DFT results

Calculations on chalcopyrite GaCuTe2 (I-42d) (+1% uniaxial strain along [110], other dimensions held) with B1WC yield a calculated E_gap of 1.19 eV. Measurements on GaCuTe2 (I-42d) find a band gap of 1.24 eV (300 K, p-type).
With r2SCAN+SOC, we obtain for IrRuLaAsP (C222) a calculated E_gap of 0.00 eV.
Calculations on a sheet of Sn3S4Se2 (+0.75% biaxial strain in its plane) with HSE06@PBE yield a calculated E_gap of 1.74 eV.
With r2SCAN+D3(BJ), we obtain for C12H16CdN2O8 (C2/m) (at 6 GPa) a calculated E_gap of 3.10 eV.
With PBEsol, we obtain for Bi2ZnTi6 (P-62m) a calculated E_gap of 0.00 eV.
With HSE06, we obtain for CrBiO3 (Pm-3m) a calculated E_gap of 1.39 eV. Experimentally, CrBiO3 (monoclinic distorted perovskite, C2/c) has a band gap of 1.4 eV (powder, soft X-ray emission and absorption).
With MS0, we obtain for anti-CdI2-type Ti2O (P-3m1) (-3% uniaxial strain along [1-100], other dimensions held) a calculated E_gap of 0.00 eV.
Calculations on C10H16N2O2 (P-1) (at 1 GPa) with HSE06+D3 yield a calculated E_gap of 4.18 eV.
With HSE12s, we obtain for AlB4N5 (Imm2) a calculated E_gap of 4.84 eV.
With HSEsol, we obtain for ReMnB8 (P2/m) a calculated E_gap of 0.00 eV.
With r2SCAN, we obtain for α-cristobalite GeO2 (P41212) a calculated E_gap of 4.20 eV. Experimentally, GeO2 (amorphous) has an optical gap of 5.63 eV.
Calculations on AlIr4Ta3 (P4/mmm) with N12-SX yield a calculated E_gap of 0.00 eV.